HSE06 gives the neutral point defect V_O (next to 1 Ge and 2 Ti) in TiGeO₄ (space group Cmmm) (24 atoms/cell) a computed widest DOS gap near the Fermi level E_F of 2.368 eV and a computed energy gap between occupied and unoccupied states of 2.368 eV.
PBE+D3(BJ) predicts that the neutral point defect Cuᵢ in Al₂S₃ (space group Cc) (30 atoms/cell) has a computed widest DOS gap near the Fermi level E_F of 2.497 eV and a computed energy gap between occupied and unoccupied states of 0.000 eV. As measured, undoped Al2S3 (α, P61) has a band gap of 4.1 eV (300 K).
PBEsol gives C (space group I4₁/amd) (ε_biaxial = -1%, strain plane (001)) a computed widest DOS gap near the Fermi level E_F of 3.926 eV and a computed energy gap between occupied and unoccupied states of 3.926 eV. As measured, unstrained C (phase not stated) has a band gap of 5.5 eV (indirect).
PBEsol predicts that fergusonite NbLaO₄ has a computed widest DOS gap near the Fermi level E_F of 3.620 eV and a computed energy gap between occupied and unoccupied states of 3.620 eV. In the lab, NbLaO4 (C2/c) shows a band gap of 4.35 eV (monoclinic fergusonite, powder, UV-vis diffuse reflectance).